NaO2Br (P21/c, no. 14), (010) facet, film 5.7 angstroms in thickness by HISS → electron affinity (EA) 1.45 eV
MgYAl (P31m, no. 157), Al-site Ge (next to 3 Mg and 6 Y), 1 in every 9 substituted by SCAN+rVV10 (remark: doubtful: it includes the strain energy of another functional's geometry) → ΔE_sub -1.05 eV
SnSi4C3Ge2 (P3m1, no. 156), C-site N (next to 1 Si), 1 in every 9 substituted by DFT-r2SCAN → ΔE_sub -0.22 eV
YVO3 (Pnma) by DFT-HSE06 → maximum local spin moment 1.616 μ_B; vs experiment: ordered moment = 1.72 μB (low-temperature perovskite phase (below 75 K), single crystal, for V, neutron diffraction magnetic refinement)